Calculated properties

PdPtSn₂S₈ (P-1, triclinic) by r²SCAN+rVV10 (remark: doubtful: it includes the strain energy of another functional's geometry) → ΔH_mix relative to PdSnS₄ (C2/m) and PtSnS₄ (C2/m) 0.064 meV atom⁻¹
Li2GeTe3 (Imm2) by PET-OMat-S (machine-learned potential) → V/N 31.1 Å³ per atom
CsRbH₂S₂ (Pm, monoclinic), +1.5% biaxial strain in the (100) plane, other dimensions held by DFT (r2SCAN) → softest optical mode frequency at q = 0 (negative if unstable) 30.29 cm⁻¹
Sc₆Sn₂O (Fm-3m, cubic) by hybrid DFT (HSE06) → calculated VBM–CBM gap 0.00 eV
Si (P2₁/m, monoclinic) by DFT (r2SCAN) → softest optical mode frequency at q = 0 (negative if unstable) 90.80 cm⁻¹
NaBaSrO₆I (F-43m, cubic) by MACE-MPA-0 (machine-learned potential) → compression modulus 78 GPa
ScGe₂SbSe₅ (P3m1, trigonal) by DFT-LDA → V/N 23.8 Å³ per atom
HfAgSi (P-6m2, hexagonal) by DFT (PBEsol) (remark: doubtful) → ωp (basal plane) 2.557 eV
zinc-blende ZnSe by RS-DDH → calculated VBM–CBM gap 2.34 eV; vs observed: band gap 2.58 eV (sphalerite, at Γ)
KH₄WNS₄ (I-4, tetragonal) by HSE06+D3 (remark: without LO-TO splitting) → top zone-centre optical mode 3267 cm⁻¹
Li₄TeSeS₄ (C2/m, monoclinic) by DFT (r2SCAN) → V/N 19.2 Å³ per atom
Zr₂Au₂GaAl (P-6m2, hexagonal) by DFT (r2SCAN) → DOS within ~0.2 eV of EF 0.735 states/eV per atom, direction-averaged Drude plasma frequency 3.815 eV, ωp (basal plane) 3.417 eV, Drude ħω_p (c-axis component) 4.508 eV, ρ0λ averaged over transport directions 14.68 10⁻¹⁶ Ω m², basal-plane resistivity scaling figure of merit (ρ0λ) 20.39 10⁻¹⁶ Ω m²
CuAg₃Si₂Se₆ (P1, triclinic) by PET-OMat-S (machine-learned potential) → formation enthalpy -0.26 eV per atom
NaInS2 (R-3m) by DD-r²SCANH → calculated lowest direct band-gap energy E_dir 3.527 eV
Rb₂InScS₄ (P2/m, monoclinic) by Hartree-Fock+SOC → calculated VBM–CBM gap 8.79 eV
Gd₆As₂PSb₃ (C2/m, monoclinic) by DFT (PBEsol) → formation enthalpy -1.37 eV per atom
MgAg₂TiS₄ (I-4, tetragonal) by MACE-MPA-0 (machine-learned potential) (remark: without LO-TO splitting) → top zone-centre optical mode 371 cm⁻¹
Nb₃Ti₂Mo₄ (P-3m1, trigonal) by DFT (PBEsol) → V/N 16.0 Å³ per atom
rhombohedral WS₂, +4.5% biaxial strain in the (0001) plane by HLE16 → calculated VBM–CBM gap 0.46 eV; vs observed: unstrained WS2 (3R, R3m): optical gap 2.07 eV
InGa₅ScSb₇ (R3m, rhombohedral) by revPBE0+SOC → calculated VBM–CBM gap 0.98 eV
MgHg₄STe₄ (I-4m2, tetragonal), +1.5% biaxial strain in the (001) plane, other dimensions held by r²SCAN+D4 → E_strained − E_unstrained 4.193 meV atom⁻¹, mean in-plane stress (negative in compression) 1.325 GPa
InAlS3 (R3c) by DFT (PBEsol) → direction-averaged hole mass mh (harmonic mean) 0.654 m_0, G_VRH 39.39 GPa, Young's modulus (Voigt–Reuss–Hill average) 102.9 GPa, single-crystal elastic constant C11 154.0 GPa, single-crystal elastic constant C12 72.58 GPa
HfInTe₂ (R-3m, rhombohedral), on the lattice of HfInSe2 by DFT (PBEsol) → DOS within ~0.2 eV of EF 0.443 states/eV per atom, mean Fermi velocity ⟨vF⟩ 7.146 10⁵ m/s, direction-averaged Drude plasma frequency 4.988 eV, ωp (basal plane) 5.133 eV, Drude ħω_p (c-axis component) 4.684 eV, ρ0λ averaged over transport directions 15.05 10⁻¹⁶ Ω m²
Ti₂VPt (P4/mmm, tetragonal) by hybrid DFT (HSE06) → calculated VBM–CBM gap 0.00 eV
Ba4Te3O (Pm-3m) by OFR2 → direction-averaged hole mass mh (harmonic mean) 1.267 m_0
BaLaS₂F (P4/nmm, tetragonal) by hybrid DFT (HSE06) → calculated VBM–CBM gap 1.33 eV
CaPdTe (F-43m, cubic) by DFT (PBEsol) (remark: without LO-TO splitting) → top zone-centre optical mode 195 cm⁻¹
InGa₄N₅ (I-4, tetragonal) by PET-OMAD-S (machine-learned potential) → softest optical mode frequency at q = 0 (negative if unstable) 148.5 cm⁻¹, average lattice thermal conductivity at 300 K 65.18 W/(m K), basal-plane (⊥ c) lattice thermal conductivity at T = 300 K 65.31 W/(m K), phonon thermal conductivity along the c-axis at 300 K 64.91 W/(m K), κl,avg (300 K, no isotope scattering) 70.47 W/(m K); vs observed: InGa4N5 (alloy, P63mc): thermal conductivity 4.7 W/(m K) (film, doped, 125 nm, along c, 295 K, time-domain thermoreflectance)
baddeleyite TiO₂, +4.5% shear strain between [100] and [010] by r²SCAN+D3(BJ) (remark: without LO-TO splitting) → top zone-centre optical mode 812 cm⁻¹; vs observed: unstrained TiO2 (rutile, P42/mnm): highest zone-centre phonon 826 cm⁻¹ (B2g, highest Raman-active mode)
ZrMoSe2Te2 (P3m1) by RPA@r²SCAN → formation enthalpy -0.71 eV per atom
TaNbCo₂Si₂ (P-4m2, tetragonal) by DFT (PBEsol) → calculated lowest direct band-gap energy E_dir 1.227 eV
KRuF₆ (R-3, rhombohedral) by DFT-LDA (remark: doubtful) → electron effective mass m* 6.97 m_0